{"compound": "Heusler TiFe2Sn", "space_group": "Fm-3m", "system": "Co substituting for Fe, 12.5% Co", "method": "PBEsol", "a [angstrom]": 5.966, "mean dopant–neighbour distance over the 8 closest atoms [angstrom]": 2.584, "relative change in volume per atom [%]": 0.294}
{"compound": "ordered Ge0.5Si2.5N4", "space_group": "I-4", "system": "gallium substituting for silicon (site 2 of 2), 1 in 20", "method": "r²SCAN", "a [angstrom]": 6.502, "lattice parameter c [angstrom]": 6.572, "mean dopant–neighbour distance over the 4 closest atoms [angstrom]": 1.916, "relative change in volume per atom [%]": 1.027}
{"compound": "L10 NiMn", "space_group": "P4/mmm", "method": "PBE", "a [angstrom]": 2.890, "lattice parameter c [angstrom]": 2.980, "mass density [g cm⁻³]": 7.581, "nearest-neighbor distance averaged over all atoms [angstrom]": 2.529, "minimum interatomic distance [angstrom]": 2.529, "observed": "a = 2.61, c = 3.49 Å (diffraction)"}
{"compound": "PbSiC2", "space_group": "P-4m2", "method": "PBEsol", "a [angstrom]": 3.363, "lattice parameter c [angstrom]": 4.852}
{"compound": "NbSnS4", "space_group": "P2/m", "method": "PBE+D3(BJ)", "a [angstrom]": 5.603, "unit cell dimension b [angstrom]": 3.507, "lattice parameter c [angstrom]": 6.448}
{"compound": "α-LiGaO2", "space_group": "R-3m", "method": "PBEsol", "a [angstrom]": 2.916, "lattice parameter c [angstrom]": 14.43, "mass density [g cm⁻³]": 5.094, "nearest-neighbor distance averaged over all atoms [angstrom]": 2.038, "mean Ga–neighbor distance (6 nearest neighbors) [angstrom]": 2.004, "observed": "a = 2.911, c = 14.466 Å (powder); LiGaO2 (orthorhombic, Pna21): density 4.175 g/cm³"}
{"compound": "WSn3S8", "space_group": "R-3m", "system": "indium substituting for tin, 16.7% In", "method": "PBE", "a [angstrom]": 7.519, "lattice parameter c [angstrom]": 17.92, "mean dopant–neighbour distance over the 6 closest atoms [angstrom]": 2.697, "relative change in volume per atom [%]": 0.961}
{"compound": "AuGa", "space_group": "Pnma", "system": "platinum substituting for gold, 6.25% Pt", "method": "PBE", "a [angstrom]": 6.264, "unit cell dimension b [angstrom]": 3.613, "lattice parameter c [angstrom]": 6.478, "mean dopant–neighbour distance over the 10 closest atoms [angstrom]": 2.831, "relative change in volume per atom [%]": -1.101}